Simulation summary

vdW-DF2 predicts that ZnRh₂Mo [P4/mmm] has a Debye temperature (elastic) of 374.5 K.
PET-OMAD-S (machine-learned potential) predicts that Mg₂K₂SbP [P2₁/m] (2:2 superlattice) has a VRH shear modulus G of 16.79 GPa, an aggregate Young's modulus Y (VRH) of 41.08 GPa, a VRH Poisson's ratio of 0.223, a longitudinal wave speed c_L in a polycrystal of 4.118 km/s, a shear sound speed (polycrystalline) of 2.458 km/s and a Debye temperature (elastic) of 267.3 K.
MACE-MPA-0 (machine-learned potential) predicts that BaPbBO3Br [P3] (+1.2% biaxial strain in the (0001) plane) has an energy difference ΔE with respect to the unstrained lattice of 1.704 meV/atom and an average of the two in-plane principal stresses (tension taken as positive) of 0.899 GPa.
hybrid DFT (HSE06) gives Cd₄Mg₃S₅Se₂ [R3m] a theoretical band-gap energy of 2.58 eV.
DFT (r2SCAN) predicts that La3ScS [Pm-3m] has a cell volume per atom of 34.7 A^3/atom.
PET-OMat-S (machine-learned potential) predicts that K2NiF4-type VSr₂O₄ (ε_biax = +2% in the (001) plane) has an energy difference ΔE with respect to the unstrained lattice of 6.440 meV/atom and an average of the two in-plane principal stresses (tension taken as positive) of 3.558 GPa.
hybrid DFT (HSE06) predicts that Ag₃Li₃Sb₂O₈ [R3] (remark: doubtful: it includes the strain energy of another functional's geometry) has an E_form of -1.13 eV/atom.
TPSSh predicts that GaCdKTe₃ [P1] has a theoretical smallest valence-to-conduction band gap at the same k-point of 1.114 eV.
DFT (PBEsol) predicts that BiCd₆Ba₂Sb [Amm2] (lattice fixed to that of Ba₂In₆BiSb) has a density of electronic states g(E) within roughly 0.2 eV on either side of the Fermi level of 0.275 states/eV per atom.
HSE12s gives NiTi₂ [I4/mcm] (lattice fixed to that of Hf₂Ni) a density of electronic states g(E) within roughly 0.2 eV on either side of the Fermi level of 0.665 states/eV per atom.
GFN1-xTB (tight binding) predicts that GeSi₃ [Cc] (uniaxial strain ∥ [100]: -3%) has a density of electronic states g(E) within roughly 0.2 eV on either side of the Fermi level of 0.103 states/eV per atom, an energy difference ΔE with respect to the unstrained lattice of 6.110 meV/atom and a σ (uniaxial, tension positive) of -3.187 GPa.
BEEF-vdW predicts that K₂NaP [Fm3̄m] (remark: without LO-TO splitting) has a highest Γ-point phonon frequency of 160 1/cm.
DFT (r2SCAN) predicts that Be₃Mg₂S₄Se [Imm2] has a cell volume per atom of 18.0 A^3/atom.
DFT (PBEsol) predicts that In₃Na₂Br₂Cl₃ [Cm] has a bulk elastic modulus of 19 GPa.
DFT (r2SCAN) predicts that SiGeO₄ [P1] (at 6 GPa) has a cell volume per atom of 11.4 A^3/atom.
DFT (PBEsol) predicts that SnAl₂ZnN₄ [I4̄] has a lowest zone-centre optic mode frequency (negative when imaginary) of 166.9 1/cm, a mean clamped-ion dielectric constant of 5.833 and a directionally averaged long-wavelength refractive index of 2.415.
Experiment gives unstrained BiNbO4 (P-1) a band gap of 3.36 eV (powder, diffuse reflectance). hybrid DFT (HSE06) predicts that BiNbO4 [C2/c] (+1% biaxial strain in the (001) plane) has a theoretical smallest valence-to-conduction band gap at the same k-point of 3.952 eV.
vdW-DF3-opt1 predicts that InPt₂TiSr [I4̄m2] has a cell volume per atom of 21.3 A^3/atom.
Experiment gives Al4SiC4 (P63mc) a = 3.277, c = 21.676 Å (hexagonal) and a density of 3.03 g/cm³ (hexagonal). hybrid DFT (HSE06) predicts that Al₄SiC₄ [P6₃mc] has an a of 3.270 Å, a c-axis lattice parameter of 21.67 Å, a density ρ of 3.046 g/cm³, a mean nearest-neighbour (NN) spacing of 1.935 Å, a d_min(C–first shell) of 1.859 Å and a first-shell C bond distance (max.) of 2.143 Å.
BEEF-vdW predicts that GaTa₄Si [I422] has an E_form of -0.38 eV/atom.
DFT (PBEsol) gives YLiS₂ [I4̄2d] a theoretical smallest valence-to-conduction band gap at the same k-point of 3.020 eV.
DFT (PBEsol) gives BaY2ZnSe5 [I4/mcm] (on the lattice of BaLa2ZnSe5) (remark: doubtful) a total (electronic + ionic) dielectric constant of 34.1.
Measurements on unstrained Nb (bcc, Im-3m) find a density of 8.58 g/cm³. DFT (r2SCAN) gives ω-Nb [P6/mmm] (uniaxial strain ∥ [11̄00]: +3%) an a of 4.977 Å, a c-axis lattice parameter of 2.658 Å, a density ρ of 8.307 g/cm³, a mean nearest-neighbour (NN) spacing of 2.658 Å, a d_min(Nb–first shell) of 2.658 Å and a first-shell Nb bond distance (max.) of 3.196 Å.
DFT (PBEsol) gives InZr₃ [P6₃/mmc] (remark: without LO-TO splitting) a highest Γ-point phonon frequency of 202 1/cm.
r²SCAN+D3(BJ) predicts that AlGa₂Te₃ [C2/m] has a theoretical smallest valence-to-conduction band gap at the same k-point of 1.615 eV.
PET-OMat-S (machine-learned potential) predicts that BeCaF₄ [I4₁/a] ([110]–[001] shear strain: +5.4%) has an energy difference ΔE with respect to the unstrained lattice of 4.106 meV/atom and a τ of 2.114 GPa.
rev-vdW-DF2 predicts that Sb₂SnSe₅ [P1] has an average electron effective mass of 0.71 m₀.
WC gives Mg2Cd2SSe3 [P3m1] (-1% biaxial strain in the (11-20) plane) an energy difference ΔE with respect to the unstrained lattice of 1.192 meV/atom and an average of the two in-plane principal stresses (tension taken as positive) of -0.645 GPa.
PET-OMat-S (machine-learned potential) gives NiZnP [P4/nmm] a stiffness matrix element C44 of 57.08 GPa, a VRH Poisson's ratio of 0.323, a longitudinal wave speed c_L in a polycrystal of 5.361 km/s, a shear sound speed (polycrystalline) of 2.739 km/s and a Debye temperature (elastic) of 384.7 K.
DD-RSH-CAM gives ZnNa₂O₂ [Ibam] a theoretical band-gap energy of 5.11 eV.
r²SCAN+D3(BJ) predicts that SnMg₂SiN₄ [I4̄2m] (-4.5% axial strain along [100] at fixed cross-section) has a total (electronic + ionic) dielectric constant of 8.4.
M06 predicts that AlIn₅N₆ [P3m1] has a theoretical smallest valence-to-conduction band gap at the same k-point of 1.542 eV.